Simulation summary

Q: What does DFT-HSE06 give for LiNaAl2S4 [I-4]?
A: The lattice parameter a is 5.926 Å, the unit-cell edge length c is 9.767 Å, the density is 2.054 g/cc, the mean nearest-neighbour distance is 2.345 Å and the average nearest-neighbor distance around Al (CN = 4) is 2.259 Å.

Q: What does DFT-PBEsol give for c-Zr3N4 [I-43d] (+1% biaxial strain in the (001) plane)?
A: The volume is 11 Å3/atom.
In the lab, unstrained Zr3N4 (I-43d) shows a volume of 10.94 Å³/atom (diffraction).